Calculated properties

## LuZrFe$_{8}$B$_{2}$ (space group P6/mmm, No. 191)
r2SCAN meta-GGA results
bulk modulus B: 160 GPa

## NaCoAs (space group P4/nmm)
r2SCAN meta-GGA results
bulk modulus B: 48 GPa

## Cs$_{2}$AgBi (space group Cmcm, No. 63)
r2SCAN+rVV10 results
bulk modulus B: 15 GPa

## Co4Ni (space group R-3m)
r2SCAN meta-GGA results
bulk modulus B: 223 GPa

## MoPt2-type CrNi2 (space group Immm)
GGA-PBEsol results
bulk modulus B: 225 GPa

## FeWBr$_{3}$Cl$_{3}$ (space group Pmma, No. 51)
r2SCAN+U+rVV10 results
bulk modulus B: 15 GPa

## ZrTi$_{3}$Mn$_{8}$ (space group P3m1, No. 156)
GGA-PBEsol results
bulk modulus B: 232 GPa

## Ni2Fe2O3(TeO3)2 (space group P321)
r2SCAN+U+rVV10 results
bulk modulus B: 55 GPa

## Fe$_{3}$WO$_{6}$ (space group Ia$\bar{3}$, No. 206)
r2SCAN+U results
bulk modulus B: 207 GPa

## KYO$_{2}$ (space group R$\bar{3}$m, No. 166)
r2SCAN+rVV10 results
bulk modulus B: 92 GPa

## PbZr$_{2}$O$_{2}$ (space group I4/mmm, No. 139)
r2SCAN meta-GGA results
bulk modulus B: 133 GPa

## Pd$_{13}$S$_{2}$ (space group P$\bar{1}$, No. 2)
r2SCAN meta-GGA results
bulk modulus B: 148 GPa

## Ba$_{2}$SrPb$_{2}$Sn$_{4}$ (space group Cmmm, No. 65)
r2SCAN+rVV10 results
bulk modulus B: 35 GPa

## NaFeAl$_{4}$O$_{8}$ (space group P2/m, No. 10)
r2SCAN+U results
bulk modulus B: 188 GPa

## TiGeO$_{4}$ (space group Cmmm, No. 65)
r2SCAN meta-GGA results
bulk modulus B: 241 GPa

## Ti$_{2}$Mn$_{4}$SnGe (space group P4/mmm, No. 123)
GGA-PBEsol results
bulk modulus B: 199 GPa

## FeO(OH) (space group Cm, No. 8)
r2SCAN+U+rVV10 results
bulk modulus B: 78 GPa
experiment: FeO(OH) (goethite, Pnma): bulk modulus 120 GPa (298 K, second-order Birch-Murnaghan fit, K' fixed at 4, diamond anvil cell XRD)

## Mn$_{2}$Co$_{4}$GeSi (space group P4/mmm, No. 123)
r2SCAN meta-GGA results
bulk modulus B: 225 GPa

## NaBaAlWO$_{6}$ (space group P4$_{2}$/mmc, No. 131)
r2SCAN meta-GGA results
bulk modulus B: 180 GPa

## K$_{2}$CaZr(C$_{2}$O$_{4}$)$_{4}$·8H$_{2}$O (space group I$\bar{4}$, No. 82)
r2SCAN meta-GGA results
bulk modulus B: 31 GPa

## InGaSnO$_{5}$ (space group P2/m, No. 10)
r2SCAN meta-GGA results
bulk modulus B: 157 GPa

## HfTa$_{2}$C$_{2}$ (space group R$\bar{3}$m, No. 166)
r2SCAN meta-GGA results
bulk modulus B: 261 GPa

## Zn2V2O7 (space group P-1)
r2SCAN meta-GGA results
bulk modulus B: 100 GPa
experiment: Zn2V2O7 (C2/c): bulk modulus 58 GPa (powder, synchrotron XRD under pressure)

## Ge$_{5}$Si$_{3}$O$_{16}$ (space group P3$_{1}$21, No. 152)
r2SCAN meta-GGA results
bulk modulus B: 43 GPa